ordered GeSe<sub>0.5</sub>Te<sub>0.5</sub>, nanosheet, biaxially strained in plane by -1.5% / PBEsol (remark: without LO-TO splitting) / highest-frequency Γ mode without LO–TO splitting 224 cm-1
Ba<sub>7</sub>GaBi<sub>2</sub>O<sub>2</sub> in I4/mmm / r2SCAN / length of lattice vector a 5.349 Å / c-axis length 29.51 Å / ρ 5.825 g cm⁻³ / mean nearest-neighbour distance 2.995 Å
Ru4AgRh3Co6 in Pm / PBEsol / ρ 11.05 g cm⁻³ / mean nearest-neighbour distance 2.519 Å / length of lattice vector a 4.560 Å / b lattice parameter 2.631 Å / c-axis length 14.80 Å / β (conventional cell) 95.92 deg
NaGaSSe in P3m1 / r2SCAN+D3(BJ) / formation energy per atom -0.20 eV per atom
ReCo2Ge in Fm-3m / SevenNet-l3i5 (machine-learned potential) (remark: without LO-TO splitting) / highest-frequency Γ mode without LO–TO splitting 208 cm-1
Al<sub>2</sub>CF<sub>2</sub> in R-3m / vdW-DF-cx (remark: doubtful: it includes the strain energy of another functional's geometry) / formation energy per atom -1.77 eV per atom
TiPtPb in F-43m / PBEsol+DMFT / largest local d moment surviving at long times in the paramagnet 0.000 Bohr magnetons / instantaneous d-shell moment (maximum over sites) 1.608 Bohr magnetons
Zr<sub>3</sub>TiV<sub>2</sub>Ge<sub>4</sub> in Amm2 / PBEsol / volume 16.7 Å3/atom
Zr2Ir in I4/mcm / r2SCAN / formation energy per atom -0.76 eV per atom
C<sub>14</sub>H<sub>4</sub>S<sub>12</sub> in P-1, external pressure of 2 GPa / r2SCAN+D3(BJ) / length of lattice vector a 5.953 Å / b lattice parameter 6.164 Å / c-axis length 11.57 Å / ρ 2.266 g cm⁻³ / mean nearest-neighbour distance 1.435 Å / shortest C–neighbor distance in the first coordination shell 1.082 Å
AsInO<sub>3</sub> in Pnma / PBEsol / volume 12.5 Å3/atom
ScSbSeTe2 in R-3m / HSE06+D3(BJ) / calculated band gap 0.00 eV
GaAl<sub>4</sub>BSb<sub>6</sub> in P3m1 / PET-OMAD-S (machine-learned potential) / volume 27.1 Å3/atom
CuAlTiSe4 in I-4 / SevenNet-l3i5+D3(BJ) (machine-learned potential) / single-crystal elastic constant C44 24.90 GPa / ν<sub>VRH</sub> 0.334 / polycrystalline P-wave velocity 3.747 km/s / polycrystalline transverse sound velocity 1.871 km/s / θ<sub>D</sub>^el 219.6 K
Cs<sub>2</sub>AuI<sub>3</sub>Br<sub>2</sub> in P-1 / LC-ωPBE / calculated band gap 4.36 eV
SiMnSe<sub>4</sub> in C2/m / rVV10 / volume 21.5 Å3/atom
Rb3ReO4 in Imm2, -1.2% uniaxial strain along [001] / r2SCAN0 / calculated band gap 4.09 eV
ScPtCuTl in F-43m / r2SCAN+SOC / density of states N(E) averaged over approximately E<sub>F</sub> ± 0.2 eV 0.455 states/eV per atom / average v<sub>F</sub> 5.699 10⁵ m/s
H<sub>2</sub>Ca<sub>2</sub>O<sub>3</sub> in P-3m1, -1.6% [11-20] uniaxial strain / LDA / electron band mass 0.50 m_0
CdHg<sub>3</sub>MgSe<sub>5</sub> in Imm2 / r2SCAN / volume 28.8 Å3/atom
MnPt<sub>6</sub>Zn in P4/mmm / PBEsol / formation energy per atom -0.34 eV per atom
TaNb<sub>2</sub>MoCo<sub>8</sub> in P3m1, external pressure of 10 GPa / r2SCAN (remark: doubtful) / magnetization M 1.14 μ_B/atom
Hf<sub>3</sub>C<sub>2</sub>Sb in P6<sub>3</sub>/mmc, -0.75% isotropic strain within the (0001) plane / r2SCAN / length of lattice vector a 3.336 Å / c-axis length 19.23 Å / ρ 12.21 g cm⁻³ / mean nearest-neighbour distance 2.387 Å / shortest Hf–neighbor distance in the first coordination shell 2.241 Å / longest Hf bond length in the first coordination shell 2.363 Å
AgCd<sub>2</sub>AlSe<sub>4</sub> in Fmm2 / r2SCAN / volume 26.7 Å3/atom
Ca<sub>4</sub>BiSe<sub>2</sub>Cl in I4/mmm / SCAN+rVV10 / formation energy per atom -1.93 eV per atom
CdIn2SnAs3P in Cm, Cm order with 67% unlike pairs / HSE06 / calculated band gap 0.56 eV
Cu<sub>2</sub>Au<sub>2</sub>Sn in P3m1 / MS0 / calculated band gap 0.00 eV
BaZnGa<sub>2</sub> in Cmcm / MACE-MPA-0 (machine-learned potential) / lowest optical phonon frequency at Γ (imaginary shown as negative) 54.14 cm-1
Ir3CuAl6 in P3m1, on the lattice of Ni3CuAl6 / r2SCAN / mean nearest-neighbour distance 2.381 Å / average distance from the Ir site to its 11 nearest neighbors 2.561 Å
Hf<sub>2</sub>MoPb in P4/mmm / WC / density of states N(E) averaged over approximately E<sub>F</sub> ± 0.2 eV 0.492 states/eV per atom / average v<sub>F</sub> 4.448 10⁵ m/s
SrMnSb<sub>2</sub> in P4/nmm / PBEsol / max. atomic spin moment m<sub>s</sub> 3.543 Bohr magnetons; vs observed: SrMnSb2 (orthorhombic Pnma): ordered moment 3.8 μB (for Mn, neutron diffraction)
TiVPd<sub>4</sub> in C2/m / AM05 (remark: doubtful: it includes the strain energy of another functional's geometry) / formation energy per atom -0.46 eV per atom